{"compound": "D019 Fe3Ga", "space_group": "P63/mmc", "system": "+0.8% biaxial strain in the (10-10) plane", "method": "DFT (PBEsol)", "lattice constant c [angstrom]": 4.145, "density [g cm⁻³]": 8.450, "average nearest-neighbor distance ⟨d_NN⟩ [angstrom]": 2.463, "shortest Fe nearest-neighbour distance [angstrom]": 2.438, "longest Fe–neighbour distance in the first coordination sphere [angstrom]": 2.672, "out-of-plane strain normal to (10-10) [%]": -0.640}
{"compound": "HgCdC4N4S4", "space_group": "I-4", "system": "+1.5% uniaxial strain along [100]", "method": "DFT (r2SCAN)", "remark": "doubtful: two programs disagree under PBEsol", "lattice constant c [angstrom]": 4.206, "experimental value": "unstrained HgCdC4N4S4 (I-4): c = 4.218 Å (X-ray diffraction)"}
{"compound": "TaNbMo6", "space_group": "P4/mmm", "system": "+2% biaxial strain in the (100) plane", "method": "DFT (r2SCAN)", "lattice constant c [angstrom]": 6.499, "density [g cm⁻³]": 10.71, "average nearest-neighbor distance ⟨d_NN⟩ [angstrom]": 2.740, "shortest Nb nearest-neighbour distance [angstrom]": 2.743, "longest Nb–neighbour distance in the first coordination sphere [angstrom]": 2.807, "out-of-plane strain normal to (100) [%]": -1.850}
{"compound": "MgCN2", "space_group": "R-3m", "system": "+1% biaxial strain in the (11-20) plane", "method": "hybrid DFT (HSE06)", "lattice constant c [angstrom]": 14.24, "density [g cm⁻³]": 2.421, "average nearest-neighbor distance ⟨d_NN⟩ [angstrom]": 1.469, "shortest Mg nearest-neighbour distance [angstrom]": 2.206, "longest Mg–neighbour distance in the first coordination sphere [angstrom]": 2.228, "out-of-plane strain normal to (11-20) [%]": -0.661, "experimental value": "unstrained MgCN2 (R-3m): a = 3.273, c = 14.128 Å (powder X-ray diffraction)"}
{"compound": "VTl2F4", "space_group": "I4/mmm, No. 139", "method": "DFT (PBEsol)", "remark": "doubtful", "lattice constant c [angstrom]": 14.48}
{"compound": "BaFe2PAs", "space_group": "I4mm", "system": "-1.5% uniaxial strain along [100]", "method": "DFT (r2SCAN)", "lattice constant c [angstrom]": 12.66, "density [g cm⁻³]": 6.377, "average nearest-neighbor distance ⟨d_NN⟩ [angstrom]": 2.434, "shortest As nearest-neighbour distance [angstrom]": 2.292, "longest As–neighbour distance in the first coordination sphere [angstrom]": 2.305, "mean transverse strain ε_trans [%]": 0.473}
{"compound": "MgLa2GeO6", "space_group": "R-3, No. 148", "system": "uniaxial [11-20] strain of +1%", "method": "DFT (r2SCAN)", "lattice constant c [angstrom]": 13.38, "density [g cm⁻³]": 6.635, "average nearest-neighbor distance ⟨d_NN⟩ [angstrom]": 2.017, "longest O–neighbour distance in the first coordination sphere [angstrom]": 2.051, "mean transverse strain ε_trans [%]": -0.287}
{"compound": "Tl2BiOF5", "space_group": "I4mm, No. 107", "method": "hybrid DFT (HSE06)", "remark": "doubtful: two programs disagree under PBEsol", "lattice constant c [angstrom]": 9.950}
{"compound": "Nb5Mo3", "space_group": "P4/mmm", "system": "+2% biaxial strain in the (100) plane", "method": "DFT (r2SCAN)", "lattice constant c [angstrom]": 13.27, "density [g cm⁻³]": 8.957, "average nearest-neighbor distance ⟨d_NN⟩ [angstrom]": 2.793, "shortest Mo nearest-neighbour distance [angstrom]": 2.782, "longest Mo–neighbour distance in the first coordination sphere [angstrom]": 2.827, "out-of-plane strain normal to (100) [%]": -1.348}
{"compound": "Al4PAs2Sb", "space_group": "I-42m, No. 121", "system": "uniaxial [100] strain of +1%", "method": "DFT (r2SCAN)", "lattice constant c [angstrom]": 11.42, "density [g cm⁻³]": 3.579, "average nearest-neighbor distance ⟨d_NN⟩ [angstrom]": 2.440, "shortest P nearest-neighbour distance [angstrom]": 2.386, "longest P–neighbour distance in the first coordination sphere [angstrom]": 2.386, "mean transverse strain ε_trans [%]": -0.318}
{"compound": "Nb2WO8", "space_group": "Cm, No. 8", "method": "DFT (r2SCAN)", "remark": "doubtful: two programs disagree under PBEsol", "lattice constant c [angstrom]": 3.964}
{"compound": "LaCoNiP2", "space_group": "I-4m2, No. 119", "method": "DFT (r2SCAN)", "remark": "doubtful: two programs disagree under PBEsol", "lattice constant c [angstrom]": 11.13}